First-principles data

- Ba2YPaO6 (space group Fm-3m): r2SCAN meta-GGA unit cell dimension a 8.799 Å, mass per unit volume 6.734 g/cm^3, average distance from each atom to its closest neighbor 2.362 Å, shortest center-to-vertex distance in the Y coordination polyhedron 2.232 Å, largest Y–ligand distance in the first coordination shell 2.232 Å; vs experiment: a = 8.718 Å (X-ray powder camera)
- NiVTe4 (space group P21/m, no. 11), -2.4% uniaxial strain parallel to [010]: DFT (PBEsol) unit cell dimension a 6.187 Å, lattice parameter b 3.497 Å, c lattice constant 13.15 Å, mass per unit volume 7.265 g/cm^3, average distance from each atom to its closest neighbor 2.566 Å, shortest center-to-vertex distance in the Te coordination polyhedron 2.538 Å
- BaBiO2Cl (space group Cmcm, no. 63), (001) in-plane biaxial strain of -2%: DFT-LDA unit cell dimension a 5.667 Å, lattice parameter b 12.30 Å, c lattice constant 5.681 Å, mass per unit volume 6.940 g/cm^3, average distance from each atom to its closest neighbor 2.462 Å, shortest center-to-vertex distance in the O coordination polyhedron 2.174 Å; vs experiment: BaBiO2Cl (Cmcm): a = 5.88, b = 12.945, c = 5.677 Å (single crystal, single-crystal X-ray diffraction, on the paper's own axes)
- MgGa2GeN4 (space group Pmm2, no. 25), (001) in-plane biaxial strain of -2%: DFT (PBEsol) unit cell dimension a 3.121 Å, lattice parameter b 6.354 Å, c lattice constant 4.609 Å, mass per unit volume 5.313 g/cm^3, average distance from each atom to its closest neighbor 1.877 Å, shortest center-to-vertex distance in the N coordination polyhedron 1.835 Å
- ordered Mg0.5Zn0.5SnO3 (space group R3, no. 146), (0001) in-plane biaxial strain of -2.4%: DFT (PBEsol) unit cell dimension a 5.164 Å, c lattice constant 14.39 Å, mass per unit volume 6.340 g/cm^3, average distance from each atom to its closest neighbor 2.017 Å, shortest center-to-vertex distance in the Zn coordination polyhedron 2.012 Å, largest Zn–ligand distance in the first coordination shell 2.012 Å
- Hg3Zn3S5Se (space group P3m1, no. 156): DFT (PBEsol) unit cell dimension a 3.968 Å, c lattice constant 19.97 Å, mass per unit volume 6.323 g/cm^3, average distance from each atom to its closest neighbor 2.404 Å, shortest center-to-vertex distance in the Se coordination polyhedron 2.438 Å, largest Se–ligand distance in the first coordination shell 2.610 Å
- Cd2LaTaN4 (space group I-4m2, no. 119), 3 GPa: DFT (PBEsol) unit cell dimension a 4.516 Å, c lattice constant 10.76 Å, mass per unit volume 9.096 g/cm^3, average distance from each atom to its closest neighbor 2.197 Å, shortest center-to-vertex distance in the La coordination polyhedron 2.351 Å, largest La–ligand distance in the first coordination shell 2.631 Å
- Ru2Co3Si10 (space group I4/mmm): DFT-LDA unit cell dimension a 3.723 Å, c lattice constant 28.57 Å, mass per unit volume 5.535 g/cm^3, average distance from each atom to its closest neighbor 2.319 Å
- Sc2Y2AlN5 (space group R3m, no. 160), (0001) in-plane biaxial strain of +1.5%: DFT (PBEsol) unit cell dimension a 3.280 Å, c lattice constant 39.00 Å, mass per unit volume 5.000 g/cm^3, average distance from each atom to its closest neighbor 2.271 Å, shortest center-to-vertex distance in the N coordination polyhedron 2.188 Å, largest N–ligand distance in the first coordination shell 2.379 Å
- Ba7FePt2O12 (space group R32, no. 155): PBE+U unit cell dimension a 10.28 Å, c lattice constant 12.20 Å
- AgCu2Sn (space group Pm, no. 6): r2SCAN meta-GGA unit cell dimension a 4.840 Å, lattice parameter b 4.413 Å, c lattice constant 5.911 Å, mass per unit volume 9.304 g/cm^3, average distance from each atom to its closest neighbor 2.676 Å, conventional-cell β 90.47 °
- ordered NaBiS1.5Te0.5 (space group Cm, no. 8), -0.8% uniaxial strain parallel to [100]: DFT (PBE) unit cell dimension a 14.16 Å, lattice parameter b 4.182 Å, c lattice constant 7.267 Å, mass per unit volume 5.380 g/cm^3, average distance from each atom to its closest neighbor 2.867 Å, shortest center-to-vertex distance in the S coordination polyhedron 2.810 Å